| formula | space group | system | observed | functional | remark | result |
|---|---|---|---|---|---|---|
| Pt$_3$ZnS$_6$ | Cmmm | - | - | r²SCAN | - | electronic density of states near the Fermi level (within about 0.4 eV) 0.100 states/eV per atom |
| Co | Fm-3m | Zn substituting for Co, 1 in 27 | - | r²SCAN | doubtful | substitution energy E$_{sub}$ 0.2 eV |
| rucklidgeite (PbBi2Te4) | R-3m | sheet, 2 layers | - | HSE | - | ionisation energy 5.4 eV |
| Mg$_3$AsSb | Pmm2 | - | - | HSE | - | calculated bandgap energy 1.0 eV |
| orthorhombic tungsten ditelluride | - | two-dimensional (2D) nanosheet, 1-layer-thick film | WTe2 (Pmn21): work function 4.9 eV ((001) face, laser ARPES) | LDA | - | work function φ 4.6 eV |
| Hg2InGa3Se8 | C2 | - | - | GGA-PBE | - | calculated bandgap energy 1.0 eV |
| W$_2$CrMoO$_{12}$ | Pmm2 | - | - | r²SCAN | doubtful: it includes the strain energy of another functional's geometry | heat of formation -1.9 eV atom⁻¹ |
| Cd$_3$S$_2$Se(11-20) | P3m1 | 4.3 Å thick film | - | GGA-PBEsol | - | conduction band minimum below the vacuum level 3.8 eV |
| hexagonal cadmium sulfide(10-10) | - | 3.6 Å thick film | - | GGA-PBEsol | - | mean nearest-neighbor separation 2.443 Å; slab thickness between the outermost nuclei 1.719 Å; closest atom–atom distance 2.443 Å |
| ScHf$_2$Zr$_2$AlN$_2$ | P3m1 | - | - | PBE+rVV10L | - | electronic density of states near the Fermi level (within about 0.4 eV) 0.661 states/eV per atom |
| Ni$_3$Ga$_4$ | C2/m | - | - | GGA-PBEsol | - | lattice constant a 11.43 Å; unit-cell edge length b 3.779 Å; c-axis length 4.785 Å; D$_{calc}$ 7.630 g/cm^3; mean nearest-neighbor separation 2.402 Å; β angle of the conventional unit cell 106.6 deg |
| SiGe$_7$ | Pmm2 | neutral Ge vacancy defect ($\mathrm{Vac_{Ge}}$) (site 2 of 5), in the silicon-rich limit, using a cell of 32 atoms | - | rSCAN | doubtful: it includes the strain energy of another functional's geometry | defect formation enthalpy ΔH$_f$ 3.3 eV |
| Al2CS | R-3m | (11-20) surface, 9.6 Å film | - | PET-OMAD-S (machine-learned potential) | - | surface formation energy 1.7 J/m2 |
| Hf$_2$ZrTiO$_8$ | I-42m | neutral Hf vacancy defect ($\mathrm{Vac_{Hf}}$), supercell size: 24 atoms, reference: pure elements | - | GGA-PBEsol | - | defect formation enthalpy ΔH$_f$ 15.4 eV |
| BaSrHf2O6 | I-42m | - | - | GGA-PBE | - | arithmetic mean of the Voigt and Reuss shear moduli 99.73 GPa; Young's modulus (Voigt–Reuss–Hill average) 245.5 GPa; elastic stiffness constant C$_{11}$ 268.9 GPa; elastic stiffness constant C$_{12}$ 80.33 GPa; elastic stiffness constant C$_{13}$ 89.39 GPa; elastic stiffness constant C$_{33}$ 317.3 GPa |
| rhodium dioxide | P4$_2$/mnm | neutral interstitial H ($\mathrm{H_{i}}$), 24-atom supercell | - | GGA-PBEsol | - | largest displacement of a host atom 0.328 Å |
| ScGaO3 | C2/m | (100) surface, 12.7 Å film | - | GGA-PBE | - | surface formation energy 0.5 J/m2 |
| AgCu2Sn | P21/m | - | - | SevenNet-0 (machine-learned potential) | - | heat of formation 0.0 eV atom⁻¹ |
| chalcopyrite copper indium sulfide(110) | I-42d | 9.9 Å thick film | - | LDA | doubtful: it includes the strain energy of another functional's geometry | surface formation energy 0.6 J/m2 |
| barium pernitride(010) | C2/c | 6.5 Å thick film | - | r²SCAN | - | work function φ 1.8 eV |
| V$_2$CN(110) | P4/mmm | 4.1 Å thick film | - | LDA | - | electronic density of states near the Fermi level (within about 0.2 eV) 0.923 states/eV per atom |
| WPN | P3m1 | - | - | GGA-PBE | - | bulk elastic modulus 241 GPa |
| HfMoN$_2$(11-20) | P-6m2 | 3.6 Å thick film | - | PW91 | - | calculated bandgap energy 0.0 eV |
| PtAg$_2$Au$_3$ | P4mm | - | - | r²SCAN | doubtful: it includes the strain energy of another functional's geometry | heat of formation 0.0 eV atom⁻¹ |